Calculated properties

CsBeB3O6 in Pna21 | r²SCAN | magnetic moment 0.00 μB per atom
ScZr3Os4 in Im-3m | PBEsol | magnetic moment 0.00 μB per atom
Sc2CuGa8 in P4/mmm | r²SCAN | density 6.42 g/cm³ | energy above competing phases 18 meV/atom | cohesive energy 3.53 eV/atom | states at Fermi level 0.34 per eV per atom
LiGaTiGeO6 in P1 | r²SCAN | formation energy -2.38 eV per atom
ordered Pd2OBr0.25Cl1.75 in Pmm2 | r²SCAN | formation energy -0.59 eV per atom
CsGaSBr2(001) surface in P-1 | r²SCAN | surface energy 0.07 J/m²
Bi7ScMo6O30 in R-3 | r2SCAN+U | shear modulus 32 GPa | Young's modulus 78 GPa
RbMn4O8 in C2/m | r²SCAN | bulk modulus 53 GPa
Sr4HgSi in P21/m, spin-orbit: if heavy | Eliashberg theory (on r2SCAN's linear response, with PBEsol's spin-orbit correction) | superconducting temperature by isotropic Eliashberg theory in r2SCAN, with any correction for spin-orbit coupling 0.0 K | superconducting temperature by anisotropic Eliashberg theory in r2SCAN, with any correction for spin-orbit coupling 0.0 K | electron-phonon coupling λ in r2SCAN, with any correction for spin-orbit coupling 0.30 | logarithmic mean energy of the phonons that couple in r2SCAN, with any correction for spin-orbit coupling 6.6 meV | Sommerfeld coefficient γ in r2SCAN, with any correction for spin-orbit coupling 8.65 mJ/(mol K²) | product of λ and the phonons' mean square energy 27 meV²
Hf3Bi in Pm-3n | r2SCAN+rVV10 | density 14.03 g/cm³ | energy above competing phases 95 meV/atom | cohesive energy 5.77 eV/atom | states at Fermi level 1.22 per eV per atom
spinel MgAl2S4 | r²SCAN | density 2.60 g/cm³ | energy above competing phases 19 meV/atom | cohesive energy 4.34 eV/atom
La3Mg2As2S2 in R-3m | r2SCAN+rVV10, from the optical spectrum | plasma energy of the free electrons 3.21 eV
LiCa2NiN2 in Pmmm | r²SCAN | density 3.25 g/cm³ | energy above competing phases 36 meV/atom | cohesive energy 4.07 eV/atom | states at Fermi level 0.19 per eV per atom
Mg7ZnO8 in P4/mmm | r²SCAN | bulk modulus 170 GPa
Ga3N2O2F11 in C2/c | r2SCANh | volume 12.2 Å³ per atom
Al2GeO5 in Cmcm | r²SCAN | calculated band gap 4.88 eV
Y6Bi5Te7 in C222 | r2SCAN+rVV10 | formation energy -1.25 eV per atom
NbGeAs3 in R3m | HSE06 | magnetic moment 0.00 μB per atom
YBO3 in R32 | HSE06 with spin-orbit coupling | excess of the least direct gap over the band gap by HSE06 with spin-orbit coupling 0.48 eV | narrowing of HSE06's band gap by spin-orbit coupling 0.01 eV
Lu4Be3O9 in P21/c | r2SCAN0 | static dielectric constant 9.8
monoclinic WO3 in P21/c | r2SCAN+U | static dielectric constant 77.7; vs experimental value: static permittivity 300
V2Mo2O11 in Imm2 | HSE06 | calculated least direct gap 3.44 eV | calculated band gap with spin-orbit coupling 2.78 eV
TiCd2 in P6/mmm | optB86b-vdW | volume 19.1 Å³ per atom
Zr3O4 in P-4m2 | r2SCAN with the coupling to phonons | Sommerfeld coefficient γ in r2SCAN 3.94 mJ/(mol K²)
InAsS in Pnma | HSE06 | calculated band gap 1.60 eV
Sc7MoN8 in P4/mmm | PBEsol | volume 10.8 Å³ per atom
MgAl2O4 in Imma | r2SCANh | calculated least direct gap 6.64 eV | density 3.67 g/cm³ | energy above competing phases 41 meV/atom; vs experimental value: MgAl2O4 (spinel, Fd-3m): density 3.57 g/cm³ (polycrystal, Raytran spinel)
β-NaFeO2-type ZnGeN2 | HSE06 | calculated least direct gap 3.25 eV | calculated band gap with spin-orbit coupling 3.25 eV; vs experimental value: band gap 3.2 eV, band gap 3.4 eV (beta-NaFeO2-type orthorhombic, powder, UV-vis diffuse reflectance)
MgNb2O4 in Pnnm | r2SCAN with the gap of HSE06, with independent particles | film's extinction coefficient k at 365 nm 0.86 | film's refractive index n at 365 nm 3.37
BiTh2Te3(211) surface in P-4m2 | r2SCAN+rVV10 | surface energy 0.60 J/m²
Ni2RhIr2 in Cm | r2SCAN+rVV10 | formation energy 0.01 eV per atom
Zr3Ta2CuSn3 in P63/mcm | r²SCAN | magnetic moment 0.00 μB per atom